First-principles data

1. B2 PdCu, -1.2% (001) biaxial strain: PBEsol (remark: doubtful) density of states within about 0.2 eV of the Fermi energy 0.723 states/eV per atom
2. rock-salt ScS (Fm-3m): PET-OMat-S (machine-learned potential) atomic volume 17.8 A^3/atom; vs measured: volume = 17.23 Å³/atom (diffraction)
3. CsBi (P4/mmm): PBEsol atomic volume 38.0 A^3/atom
4. ScGaN2 (R-3m): PBEsol E_f -1.12 eV atom⁻¹
5. HfMoC (P3m1): PET-OMAD-S (machine-learned potential) single-crystal elastic constant C44 52.26 GPa, ν_VRH 0.333, polycrystalline longitudinal sound velocity 5.157 km/s, polycrystalline shear wave velocity 2.579 km/s, elastic Debye temperature θD 359.3 K
6. calcite CaCO3 (R-3c), under an applied pressure of 5 GPa: PBE hole effective mass (harmonic mean over directions) 2.441 m_0
7. SnSi3 (P3m1): PET-OMAD-S (machine-learned potential) single-crystal elastic constant C44 30.23 GPa, ν_VRH 0.282, empirical-model Hv 5.453 GPa, polycrystalline longitudinal sound velocity 5.728 km/s, polycrystalline shear wave velocity 3.157 km/s, elastic Debye temperature θD 367.0 K
8. B2 RbI: LDA atomic volume 38.9 A^3/atom; vs measured: RbI (Fm-3m): volume = 49.47 Å³/atom (diffraction)